Simulation summary

Within PBE, Ta₂W₃N₅ (No. 187) (+0.8% biaxial strain in the (0001) plane) is found to have a mean atomic volume of 10.7 Å^3/atom.
ordered SnS₁.₅Se₀.₅ (No. 8) was studied in r2SCAN+D3(BJ), where its mean atomic volume equals 23.9 Å^3/atom.
ordered Ba₀.₅Sr₀.₅Hf₀.₅Zr₀.₅O₃ (No. 129) was studied in SevenNet-0 (machine-learned potential), where its mean atomic volume equals 14.8 Å^3/atom.
PtCu2 (P-3m1) was studied in r2SCAN, where its mean atomic volume equals 13.0 Å^3/atom.
Within PET-OMat-S (machine-learned potential), Mn₅FeSn₂ (No. 38) is found to have a mean atomic volume of 13.1 Å^3/atom.
Within PET-OMat-S (machine-learned potential), TiRh₃Al₆ (No. 38) (at 5 GPa) is found to have a mean atomic volume of 14.1 Å^3/atom.
Within bond-order (force field), ordered Zn₀.₅Cd₀.₅Te (No. 160) (+0.75% biaxial strain in the (0001) plane) is found to have a mean atomic volume of 31.0 Å^3/atom.
Within optB88-vdW, ScPbAsI₂ (No. 187) is found to have a mean atomic volume of 41.7 Å^3/atom.
Experiment gives NiS (R3m) a volume of 13.96 Å³/atom (diffraction). Within PBEsol, NiS (No. 36) is found to have a mean atomic volume of 15.3 Å^3/atom.
ordered W₀.₅Mo₀.₅Se₂ (No. 187) was studied in GFN1-xTB (tight binding), where its mean atomic volume equals 19.3 Å^3/atom.
Within PBEsol, Ge₂Bi₂Te₅ (No. 8) (-2% uniaxial strain along [010]) is found to have a mean atomic volume of 30.8 Å^3/atom.
Within GFN1-xTB (tight binding), In₂GaAl₃As₆ (No. 156) is found to have a mean atomic volume of 23.4 Å^3/atom.
NaAu₃O₂ (No. 164) was studied in MACE-MPA-0 (machine-learned potential), where its mean atomic volume equals 22.5 Å^3/atom.
Within PBEsol, TiMoSi₄ (No. 22) is found to have a mean atomic volume of 13.5 Å^3/atom.
Na₂Mn₄Zn₂O₇ (No. 136) was studied in PBE+U, where its mean atomic volume equals 13.8 Å^3/atom.
Within PET-OMAD-S+D3(BJ) (machine-learned potential), ordered InTe₀.₅Se₀.₅ (No. 160) is found to have a mean atomic volume of 29.9 Å^3/atom.